[PBEsol] rock-salt SrO: theoretical smallest direct gap = 3.236 eV [experiment: smallest direct gap 5.79 eV (NaCl structure, 2 K, at X)]
[LDA] Cd4HgSeTe4 (space group I-4m2): theoretical smallest direct gap = 0.173 eV
[r2SCAN+D3(BJ)] SnCdGeO5 (space group C2/c): theoretical smallest direct gap = 2.441 eV
[TPSSh] Ag3AuSe2 (space group R32): theoretical smallest direct gap = 1.916 eV [experiment: Ag3AuSe2 (I4132): band gap 0.9 eV (powder, diffuse reflectance)]
[HSE06@PBE] magnesium cadmium sulfide (MgCd2S3) (space group P3m1), +3.6% biaxial strain in (0001), no Poisson relaxation: theoretical smallest direct gap = 2.355 eV
[r2SCAN+rVV10] gold thallium bromide (AuTlBr4) (space group C2/m), -2.25% (010) biaxial strain: theoretical smallest direct gap = 0.899 eV
[HSE06] magnesium nitride (Mg3N2) (space group R-3c): theoretical smallest direct gap = 2.321 eV [experiment: Mg3N2 (Ia-3): band gap 2.8 eV]
[r2SCAN] Zn3Mg3S2Se4 (space group Cm), +2% strain along [010], no Poisson relaxation: theoretical smallest direct gap = 2.537 eV
[TASK] Ruddlesden-Popper ZrBa2O4, strained +2.25% in shear between [110] and [001]: theoretical smallest direct gap = 4.379 eV
[TASK] ordered GaSe0.5S0.5 (space group R3m): theoretical smallest direct gap = 2.439 eV
[QSGW] magnesium tin fluoride (MgSnF6) (space group R-3): theoretical smallest direct gap = 11.99 eV
[optPBE-vdW] mercury lead selenide (HgPbSe) (space group P3m1) (remark: doubtful: it relaxed to a cell whose proportions differ from the given one's by over 8%): theoretical smallest direct gap = 1.261 eV
[GW (G0W0@HSE06)] Ga4BP5 (space group R3m): theoretical smallest direct gap = 1.743 eV
[HSE06] lutetium molybdenum nitride (LuMoN3) (space group Cmcm): theoretical smallest direct gap = 1.750 eV
[GLLB-SC] BP (space group P-6m2): theoretical smallest direct gap = 1.376 eV [experiment: BP (F-43m): smallest direct gap 4.25 eV (film, photo- and electroreflectance)]
[HISS] strontium sulfide (Sr6S5) (space group C2/m): theoretical smallest direct gap = 0.887 eV